Simulation summary

rock-salt KBr by HSE06+D3 => theoretical band-gap energy 5.76 eV [experiment: band gap 7.49 eV (NaCl structure)]
orthorhombic InVO₄ (space group Cmcm, orthorhombic) by optB88-vdW => V/N 13.8 Å³ per atom [experiment: volume 13.53 Å³/atom (diffraction)]
rhombohedral Cr₂(SO₄)₃ (space group R3̄, rhombohedral) by PBE0 => local spin moment on Cr 2.44 μB
alpha-KHF2 (space group I4/mcm) by BEEF-vdW => V/N 14.9 Å³ per atom [experiment: volume 13.68 Å³/atom (diffraction)]
cotunnite-type PbBr₂ (space group Pnma, orthorhombic) by r2SCAN meta-GGA => unit-cell parameter a 8.142 Å, cell parameter along the b axis 4.740 Å, unit cell dimension c 9.798 Å [experiment: a = 8.068, b = 4.767, c = 9.466 Å (diffraction, on the paper's own axes)]
spinel CdCr2Se4 (space group Fd-3m) by r2SCAN0 => unit-cell parameter a 10.788 Å [experiment: a = 10.75 Å (spinel, 298 K)]
fcc Ca (space group Fm-3m) by DFT-LDA => sound velocity, longitudinal 4.04 km/s, transverse sound speed c_T 2.00 km/s, Θ_D 194 K [experiment: longitudinal speed of sound 4180 m/s (fcc (A1), 348 K), transverse speed of sound 2.21 km/s (α (Cu type, fcc)), Debye temperature 230 K (fcc, low-temperature value)]
TaCl3 (space group C2/m) by r2SCAN meta-GGA => formation energy -1.43 eV per atom [experiment: TaCl3 (phase not stated): formation enthalpy -130.5 kcal/mol, or -1.415 eV/atom (298 K)]
beta-FeB (space group Pnma) by HSE06 hybrid DFT => isotropic shear modulus 134 GPa, orientation-averaged Young's modulus 318 GPa, orientation-averaged Poisson's ratio 0.182, stiffness matrix element C11 294 GPa, stiffness matrix element C12 63.0 GPa, stiffness matrix element C13 89.3 GPa [experiment: Young's modulus 343 GPa (298 K), Poisson's ratio 0.15]
LaTi2Al20 (space group Fd-3m) by BEEF-vdW => V/N 17.3 Å³ per atom [experiment: volume 17.52 Å³/atom (298 K, diffraction)]
Nowotny–Juza LiCdP by revPBE => unit-cell parameter a 6.182 Å [experiment: a = 6.087 Å (experimental value quoted from Pearson's Handbook)]
cubic LiI (space group Fm3̄m, cubic) by revPBE+D3 => total (electronic + ionic) dielectric constant 11.6 [experiment: static permittivity 16.85]
cubic ScNi (space group Pm3̄m, cubic) by MS2 => unit-cell parameter a 3.141 Å [experiment: a = 3.171 Å (diffraction)]
cubic IrAs₃ (space group Im3̄, cubic) by OFR2 => unit-cell parameter a 8.488 Å [experiment: a = 8.467 Å (skutterudite, 298 K)]
monoclinic EuPO₄ (space group P2₁/c, monoclinic) by optB86b-vdW => unit-cell parameter a 6.393 Å, cell parameter along the b axis 6.932 Å, unit cell dimension c 8.085 Å, ∠(a, c) 126.36 degrees [experiment: b = 6.862 Å (diffraction, on the paper's own axes)]
CsCl-type TlBr (space group Pm-3m) by optB88-vdW => sound velocity, longitudinal 2.29 km/s, transverse sound speed c_T 1.19 km/s, Θ_D 125 K [experiment: longitudinal speed of sound 2.142 km/s (CsCl type, single crystal, 298 K, Hill average of single-crystal constants, ultrasonic pulse), transverse speed of sound 1.096 km/s (CsCl type, single crystal, 298 K, Hill average of single-crystal constants, ultrasonic pulse), Debye temperature 116 K (cubic, single crystal)]